Task: estimate the DFT-PBEsol result for a neutral Ni-on-S antisite in Ni2TlS2 in I4/mmm (25-atom cell).
Answer: DOS within ~0.4 eV of EF 0.895 states/eV per atom

Q: What does DFT-PBEsol give for a (11-20) slab of ordered Ga0.5Al0.5N (thickness of about 8 Å, with substitution of the outermost Ga by Sc)?
A: The ionization energy is 4.4 eV.

Task: estimate the HSE06@PBE result for Cd2Al3GaS8 in C2.
Answer: calculated bandgap 3.6 eV

Task: estimate the bond-order (force field) result for ordered Zn0.5Cd0.5Te in P-4m2.
Answer: maximum zone-centre vibrational frequency of the computational cell 236.5 1/cm and alloy formation enthalpy from the F-43m parent compounds ZnTe and CdTe 5.563 meV per atom

Task: estimate the DFT-PBEsol result for manganese metal (Mn) in Fm-3m (remark: doubtful).
Answer: volume per atom 10 Å^3/atom
Experimentally, Mn (I-43m) has a volume of 12.20 Å³/atom (diffraction).

Task: estimate the DFT-PBE result for IrCuAl4 in I422.
Answer: length of lattice vector a 6.081 Å, c 5.010 Å, D_calc 6.518 g/cm3, mean NN distance 2.572 Å and closest atom–atom distance 2.505 Å

Task: estimate the DFT (LDA) result for an atomically thin sheet of orthorhombic germanium(II) sulfide (3-layer-thick film).
Answer: calculated lowest direct band-gap energy E_dir 1.292 eV
As measured, bulk GeS (Pnma) has a smallest direct gap of 1.59 eV (single crystal, 295 K, photoreflectance).

Task: estimate the HSE06@PBE result for a (1 1 0) slab of cubic aluminium nitride in F-43m (6.2 Å slab).
Answer: electron affinity χ 2.9 eV
In the lab, AlN (phase not stated) shows an electron affinity of 1.9 eV (clean surface, approximate).

Q: What does DFT-PBEsol give for Ru at the Co position in VCoNiSi3 in R3m (with 25% ruthenium)?
A: The length of lattice vector a is 3.802 Å, the c is 19.01 Å, the mean dopant-site bond length (CN = 8) is 2.400 Å and the relative change in mean atomic volume is 2.559 %.

Task: estimate the DFT-PBEsol result for Sc6Ga2BAl3N12 in P31m.
Answer: CBM effective mass 0.34 m₀

Q: What does DFT-r2SCAN give for a (11-20) slab of magnesium tin nitride (MgSnN2) in R3m (5.1 Å slab)?
A: The electron affinity χ is 4.7 eV.

Task: estimate the DFT-PBE result for the (0001) surface of Mn3Ir in P63/mmc (8.0 Å film) (remark: doubtful).
Answer: work function Φ 5.0 eV

Q: What does DFT-PBE give for a neutral O vacancy in NaSr2O6Cl in Fm-3m (supercell size: 40 atoms, reference: pure elements) (remark: doubtful: it includes the strain energy of another functional's geometry)?
A: The ΔEf is 1.1 eV.

Q: What does DFT-r2SCAN give for Hf at the In position in InGa2AsSb2 in I-4m2 (1 of 5 replaced)?
A: The length of lattice vector a is 4.304 Å, the c is 18.77 Å, the mean dopant-site bond length (CN = 4) is 2.772 Å and the relative change in mean atomic volume is 0.999 %.

Task: estimate the DFT-PBEsol result for a (0 0 1) slab of paratellurite (tellurium(IV) oxide) (9.3 Å slab).
Answer: electron affinity χ 2.9 eV

Q: What does PBEsol0 give for a neutral Zr-on-Hf antisite (site 3 of 3) in ordered Zr0.25Hf0.75O2 in Pmmm (24 atoms/cell)?
A: The calculated largest energy gap near the Fermi level is 6.017 eV and the calculated occupied-unoccupied gap is 6.017 eV.

Task: estimate the HSE06@PBE result for a (10-10) slab of Cd3Se2Te in P6_3mc (3.8 Å slab).
Answer: calculated lowest direct band-gap energy E_dir 2.232 eV

Q: What does DFT-PBEsol give for a (100) slab of ordered RuGe0.5Si0.5 (thickness: approx. 10 Å)?
A: The calculated bandgap is 0.0 eV.

Q: What does SevenNet-0 (machine-learned potential) give for a (0 0 1) slab of platinum(IV) sulfide (PtS2) in Pnnm (5.5 Å slab)?
A: The surface energy γ is 0.2 J/m^2.

Task: estimate the PET-OMAD-S+D3(BJ) (machine-learned potential) result for an atomically thin sheet of ordered GaTe0.5Se0.5 in R3m (1-layer-thick film).
Answer: ΔEf -0.3 eV per atom

Task: estimate the DFT-PBE result for a (10-10) slab of Mn2NiO3 in P-3m1 (8.0 Å slab) (remark: doubtful).
Answer: DOS within ~0.2 eV of EF 0.529 states/eV per atom, spin polarisation in the vicinity of the Fermi level 10.82 % and max. atomic spin moment ms 4.191 μ_B

Task: estimate the DFT-PBEsol result for a (001) slab of manganese(II) selenide (MnSe) (thickness: approx. 8 Å) (remark: not the ground state).
Answer: work function Φ 4.4 eV

Q: What does DFT-PBE give for ordered Hf0.5Zr0.5O2 in P2_1?
A: The closest atom–atom distance is 2.051 Å.

Q: What does SevenNet-0 (machine-learned potential) give for In4GaSb2As3 in Cm?
A: The ΔEf is -0.2 eV per atom.

Q: What does DFT-PBE give for CoAg in P-6m2?
A: The length of lattice vector a is 2.714 Å, the c is 4.587 Å, the D_calc is 9.466 g/cm3, the mean NN distance is 2.714 Å and the closest atom–atom distance is 2.714 Å.

Q: What does DFT-r2SCAN give for a (0 0 1) slab of yttrium orthoniobate (YNbO4) in P2/c (10.5 Å slab)?
A: The ionization energy is 7.5 eV.

Task: estimate the DFT-PBEsol result for a (11-20) slab of Li4NCl in R-3m (5.4 Å slab).
Answer: electron affinity χ 1.6 eV

Task: estimate the WC result for a (0 1 0) slab of ordered In0.75Ga0.25N in Cm (8.6 Å slab).
Answer: ionization energy 5.4 eV

Q: What does DFT-PBEsol give for Zn at the Li position in RbLi2H3 in P-3m1 (1 of 8 replaced) (remark: doubtful: it includes the strain energy of another functional's geometry)?
A: The ΔE_sub is 1.9 eV.

Task: estimate the r2SCAN+SOC result for Ta3Nb4VC2N6 in Cm.
Answer: DOS within ~0.4 eV of EF 0.349 states/eV per atom

Task: estimate the revPBE result for Hf at the Ta position in TaMnFe4 in P6_3mc (with 16.7% hafnium).
Answer: DOS within ~0.4 eV of EF 0.987 states/eV per atom, spin polarisation in the vicinity of the Fermi level 3.50 %, net spin magnetisation per cell 56.86 μ_B and max. atomic spin moment ms 3.214 μ_B

Q: What does DFT-PBE give for a (11-20) slab of scandium orthoaluminate (ScAlO3) in R3c (10.2 Å slab)?
A: The mean NN distance is 1.903 Å, the film thickness (nucleus to nucleus) is 9.307 Å and the closest atom–atom distance is 1.819 Å.